Simulation summary

revTPSS run on Ba₃O₉SnTi₂ (Pmm2, No. 25) (remark: doubtful: it includes the strain energy of another functional's geometry) finished: energy of formation = -2.88 eV per atom
PET-MAD-S 1.6 (machine-learned potential) run on HfN₄Zr₃ (R3̄m, No. 166) finished: energy of formation = -1.97 eV per atom
PET-OMAD-S (machine-learned potential) run on InN₃Sc₂ (Immm, No. 71) finished: energy of formation = -1.30 eV per atom
DFT (LDA) run on LiNbO3-type LiO₃Ta finished: energy of formation = -3.22 eV per atom [lab value: formation enthalpy = -1416 kJ/mol (rhombohedral, powder, 298 K, oxide melt solution calorimetry with thermochemical cycle)]
revTPSS run on Al5PAs2Sb2 (R3m) (remark: doubtful: it includes the strain energy of another functional's geometry) finished: energy of formation = -0.28 eV per atom
DFT-PBE run on B₄CaCo₆ (P6/mmm, No. 191) finished: energy of formation = -0.16 eV per atom
WC run on KNbO₃ (Pm3̄m, No. 221) finished: energy of formation = -2.77 eV per atom [lab value: KNbO3 (orthorhombic perovskite, Amm2): formation enthalpy = -1336 kJ/mol, or -2.769 eV/atom (powder, 298 K, oxide melt solution calorimetry with thermochemical cycle)]
WC run on HfZr2TiSe8 (P-42m) (remark: doubtful: it includes the strain energy of another functional's geometry) finished: energy of formation = -1.03 eV per atom